Simulation summary

In experiments on CaTe (B1, Fm-3m), the density is 4.33 g/cm³. In experiments on CaTe (Fm-3m), the cohesive energy is 662 kJ/mol, or 3.43 eV per atom (heats of formation). r2SCAN predicts that zinc blende CaTe has a crystal density of 3.14 g cm⁻³, a decomposition energy (negative if stable) of 282 meV atom⁻¹ and an E<sub>coh</sub> of 3.82 eV/atom. When Pt2Si (I4/mmm) is measured, the work function is 5.6 eV (approximate mid-value of reported values). r2SCAN predicts that tetragonal Pt<sub>2</sub>Si(213) has a work function of 5.17 eV. r2SCAN gives LuSiBO<sub>5</sub> (#14) a formation energy per atom of -3.21 eV/atom. r2SCAN+rVV10 predicts that KLa<sub>2</sub>SbTe<sub>2</sub> (#164) has a mean atomic volume of 37.2 Å³/atom. r2SCAN predicts that the (100) surface of AgInGeS4 (I-4) has a surface energy of 0.63 J m⁻². BEEF-vdW, on RPBE's structures gives the (010) surface of ZrGa2Ge (Cmcm) (slab: large) a BEEF-vdW hydrogen adsorption energy E<sub>ads</sub> of 0.03 eV, an adsorption energy ΔE<sub>ads</sub> of OH calculated with the BEEF-vdW functional of -0.24 eV and a difference in adsorption energies (H minus OH) at the BEEF-vdW level of 0.27 eV. r2SCAN+U gives the (001) surface of HgMnTe3O12 (P2) (on: cation) an energy change upon H<sub>2</sub>O adsorption on a metal or metalloid ion of -1.07 eV, an energy change upon NH<sub>3</sub> adsorption on a metal or metalloid ion of -1.86 eV and a cation-site adsorption energy of H<sub>2</sub>O relative to that of NH<sub>3</sub> of 0.79 eV. r2SCAN gives KMo<sub>4</sub>Se<sub>2</sub>S<sub>6</sub> (#2) a mean atomic volume of 23.2 Å³/atom. r2SCAN gives KTiRu<sub>2</sub>O<sub>6</sub> (#63) a mean atomic volume of 14.5 Å³/atom. r2SCAN gives Rb<sub>2</sub>BaW<sub>2</sub>O<sub>8</sub> (#166) a formation energy per atom of -2.60 eV/atom. r2SCAN gives Zr<sub>6</sub>C<sub>5</sub>O (#12) an E<sub>ads</sub>(F) from r2SCAN of -1.76 eV. HSE06 gives Sr<sub>7</sub>ZnMn<sub>16</sub>F<sub>48</sub> (#162) a maximum local magnetic moment of 4.28 μB, a μ<sub>0M</sub> of 0.00 T and an E(lowest non-FM order) − E(FM) of -3 meV per magnetic atom. HSE06 predicts that talc (Mg<sub>3</sub>Si<sub>4</sub>O<sub>10</sub>(OH)<sub>2</sub>) (#2) has a computed lowest direct bandgap of 7.27 eV. r2SCAN gives Ho<sub>2</sub>Ni<sub>2</sub>Pb(061) (#65) (spin-restricted) a work function of 3.76 eV. When KAgSe (P4/nmm) is measured, the volume is 25.84 Å³/atom (diffraction). r2SCAN gives KAgSe (#194) a mean atomic volume of 27.3 Å³/atom. r2SCAN gives Ti<sub>3</sub>Mo<sub>2</sub>Ru<sub>2</sub>(01-15) (#166) a surface energy of 3.02 J m⁻². When AgTe (empressite, Pnma) is measured, the density is 7.51 g/cm³ (298 K, specific gravity). r2SCAN predicts that AgTe (F-43m) has a crystal density of 6.32 g cm⁻³, an E<sub>coh</sub> of 2.49 eV/atom and a density of states at the Fermi level of 0.856 per eV per atom. HSEsol gives Cu2BeSiTe4 (I-42m) a magnetization M of 0.00 Bohr magnetons per atom. r2SCAN predicts that Co<sub>5</sub>Rh<sub>6</sub>Si(112) (#123) has a surface energy of 2.26 J m⁻². r2SCAN+U gives Mg<sub>3</sub>NiO<sub>4</sub>(021) (#65) a surface energy of 1.10 J m⁻². r2SCAN gives C15 LaPt2 (Fd-3m) a bulk modulus of 156 GPa. r2SCAN+rVV10 gives Ta<sub>10</sub>Te<sub>5</sub>Se<sub>13</sub> (#8) a magnetization M of 0.00 Bohr magnetons per atom. r2SCAN gives BaSc<sub>2</sub>O<sub>4</sub> (#15) a shear elastic modulus of 66 GPa and an elastic modulus of 169 GPa. r2SCAN predicts that PbSn3O8 (P2) has a formation energy per atom of -1.61 eV/atom.